Simulation summary

crystal & space group & experiment & method & result \\
\hline
lithium strontium aluminum fluoride & P$\bar{3}$1c & a = 5.084, c = 10.21 Å (LiCaAlF6 type) & rev-vdW-DF2 & unit-cell edge length a 5.107 Å; unit-cell parameter c 10.277 Å \\
Cu$_{2}$MgSiS$_{4}$ & Pmn2$_{1}$ & a = 7.563, b = 6.448, c = 6.179 Å (single crystal, single-crystal X-ray diffraction, on the paper's own axes) & LAK & unit-cell edge length a 7.590 Å; cell length b 6.521 Å; unit-cell parameter c 6.244 Å \\
FeSb2O4 & P42/mbc & a = 8.616, c = 5.921 Å (powder) & r²SCAN+D4 & unit-cell edge length a 8.601 Å; unit-cell parameter c 5.858 Å \\
pyrochlore yttrium dititanate & - & a = 10.095 Å (pyrochlore, X-ray diffraction) & rev-vdW-DF2 & unit-cell edge length a 10.107 Å \\